With PET-OMat-S (machine-learned potential), we obtain for YAl5As5Se (P1, triclinic) an isotropic shear modulus μ (Hill approximation) of 39.18 GPa, a Young's modulus E in the Hill approximation of 99.94 GPa, a Poisson's ratio from the Hill-averaged bulk and shear moduli of 0.275, a polycrystalline longitudinal sound velocity of 5.182 km s⁻¹, a polycrystalline shear wave velocity of 2.886 km s⁻¹ and a Debye characteristic temperature from elastic data of 352.9 K.
With PET-OMat-S (machine-learned potential), we obtain for ZrIr2SiGe (I4mm, tetragonal) an isotropic shear modulus μ (Hill approximation) of 62.95 GPa, a Young's modulus E in the Hill approximation of 169.6 GPa, a stiffness matrix element C11 of 279.1 GPa, a stiffness matrix element C12 of 153.8 GPa, a stiffness matrix element C13 of 121.9 GPa and a stiffness matrix element C33 of 308.5 GPa.
Calculations on perovskite magnesium metagermanate (Pnma, orthorhombic) with MACE-MPA-0+D3(BJ) (machine-learned potential) yield an isotropic shear modulus μ (Hill approximation) of 119.0 GPa, a Young's modulus E in the Hill approximation of 297.2 GPa, a total-energy difference E − E_P4mm of -208.1 meV atom⁻¹, a Poisson's ratio from the Hill-averaged bulk and shear moduli of 0.249, a polycrystalline longitudinal sound velocity of 8.305 km s⁻¹ and a polycrystalline shear wave velocity of 4.800 km s⁻¹. Experimentally, MgGeO3 (ilmenite structure, R-3) has a longitudinal speed of sound of 7.97 km/s (polycrystal) and a transverse speed of sound of 4.21 km/s (polycrystal).
Calculations on InGa3AsSb3 (Amm2, orthorhombic) with r²SCAN yield an isotropic shear modulus μ (Hill approximation) of 32.81 GPa, a Young's modulus E in the Hill approximation of 81.92 GPa, a Poisson's ratio from the Hill-averaged bulk and shear moduli of 0.248, a hardness (Vickers, empirical estimate) of 4.954 GPa and a polycrystalline longitudinal sound velocity of 4.216 km s⁻¹.
Calculations on C16H22Br6F2P2Sn (P-1) with rVV10 yield an isotropic shear modulus μ (Hill approximation) of 2.92 GPa, a Young's modulus E in the Hill approximation of 7.99 GPa and a Poisson's ratio from the Hill-averaged bulk and shear moduli of 0.371.
Calculations on HfRu5Si4 (P4/mmm, tetragonal) with MACE-MPA-0 (machine-learned potential) yield an isotropic shear modulus μ (Hill approximation) of 95.81 GPa, a Young's modulus E in the Hill approximation of 254.7 GPa, a stiffness matrix element C11 of 488.9 GPa, a stiffness matrix element C12 of 141.6 GPa, a stiffness matrix element C13 of 164.1 GPa and a stiffness matrix element C33 of 342.9 GPa.
Calculations on MnCo2Zn3 (Cmmm) with MACE-MPA-0 (machine-learned potential) yield an isotropic shear modulus μ (Hill approximation) of 51.84 GPa, a Young's modulus E in the Hill approximation of 137.2 GPa, a Poisson's ratio from the Hill-averaged bulk and shear moduli of 0.324, a polycrystalline longitudinal sound velocity of 4.982 km s⁻¹, a polycrystalline shear wave velocity of 2.545 km s⁻¹ and a Debye characteristic temperature from elastic data of 363.3 K.
With rVV10, we obtain for C16H10ZnN4O2 (P-1, triclinic) an isotropic shear modulus μ (Hill approximation) of 5.37 GPa, a Young's modulus E in the Hill approximation of 14.69 GPa and a Poisson's ratio from the Hill-averaged bulk and shear moduli of 0.369.
With MACE-MPA-0 (machine-learned potential), we obtain for Y5SiSe4 (I4/m) an isotropic shear modulus μ (Hill approximation) of 42.91 GPa, a Young's modulus E in the Hill approximation of 107.0 GPa, a stiffness matrix element C11 of 142.5 GPa, a stiffness matrix element C12 of 37.27 GPa, a stiffness matrix element C13 of 21.36 GPa and a stiffness matrix element C33 of 192.1 GPa.
With PET-OMat-S (machine-learned potential), we obtain for Sc4AgGa2In (R-3m, rhombohedral) an isotropic shear modulus μ (Hill approximation) of 28.42 GPa, a Young's modulus E in the Hill approximation of 75.56 GPa, a stiffness matrix element C11 of 136.6 GPa, a stiffness matrix element C12 of 52.24 GPa, a stiffness matrix element C13 of 34.63 GPa and a stiffness matrix element C33 of 148.7 GPa.
Calculations on YCu (Cmcm, orthorhombic) (at the lattice parameters of YAu) with PET-OMat-S (machine-learned potential) yield an isotropic shear modulus μ (Hill approximation) of 13.44 GPa, a Young's modulus E in the Hill approximation of 36.34 GPa, a Poisson's ratio from the Hill-averaged bulk and shear moduli of 0.352, a polycrystalline longitudinal sound velocity of 3.344 km s⁻¹, a polycrystalline shear wave velocity of 1.597 km s⁻¹ and a Debye characteristic temperature from elastic data of 185.3 K. In experiments on unstrained YCu (Pm-3m), the Poisson's ratio is 0.3 (from measured elastic constants). In experiments on unstrained YCu (Pnma), the Debye temperature is 260 K (calorimetric, calorimetry 2-80 K).
With PET-OMat-S (machine-learned potential), we obtain for TaTi3C2Al2 (Pmm2) an isotropic shear modulus μ (Hill approximation) of 55.67 GPa, a Young's modulus E in the Hill approximation of 145.9 GPa, a Poisson's ratio from the Hill-averaged bulk and shear moduli of 0.310, a polycrystalline longitudinal sound velocity of 6.017 km s⁻¹, a polycrystalline shear wave velocity of 3.154 km s⁻¹ and a Debye characteristic temperature from elastic data of 426.5 K.
Calculations on Ag2Co5Cu (Cmmm, orthorhombic) with EAM (force field) yield an isotropic shear modulus μ (Hill approximation) of 43.36 GPa, a Young's modulus E in the Hill approximation of 118.7 GPa, a Poisson's ratio from the Hill-averaged bulk and shear moduli of 0.368, a polycrystalline longitudinal sound velocity of 4.761 km s⁻¹, a polycrystalline shear wave velocity of 2.173 km s⁻¹ and a Debye characteristic temperature from elastic data of 310.3 K.
Calculations on Y2NiPtGa4Al8 (I4/mmm, tetragonal) with SevenNet-l3i5 (machine-learned potential) yield an isotropic shear modulus μ (Hill approximation) of 27.67 GPa, a Young's modulus E in the Hill approximation of 75.84 GPa, a stiffness matrix element C11 of 130.4 GPa, a stiffness matrix element C12 of 79.16 GPa, a stiffness matrix element C13 of 80.78 GPa and a stiffness matrix element C33 of 135.6 GPa.
Calculations on SrCu (P63/mmc) with SevenNet-l3i5 (machine-learned potential) yield an isotropic shear modulus μ (Hill approximation) of 10.96 GPa, a Young's modulus E in the Hill approximation of 28.97 GPa, a stiffness matrix element C11 of 51.45 GPa, a stiffness matrix element C12 of 25.38 GPa, a stiffness matrix element C13 of 16.17 GPa and a stiffness matrix element C33 of 33.96 GPa.
Calculations on CuPt-ordered In2PAs (R3m, rhombohedral) with GGA-PBEsol yield an isotropic shear modulus μ (Hill approximation) of 29.02 GPa, a Young's modulus E in the Hill approximation of 75.06 GPa, a total-energy difference E − E_P3m1 of -6.40 meV atom⁻¹, a Poisson's ratio from the Hill-averaged bulk and shear moduli of 0.293, a hardness (Vickers, empirical estimate) of 4.382 GPa and a polycrystalline longitudinal sound velocity of 4.368 km s⁻¹.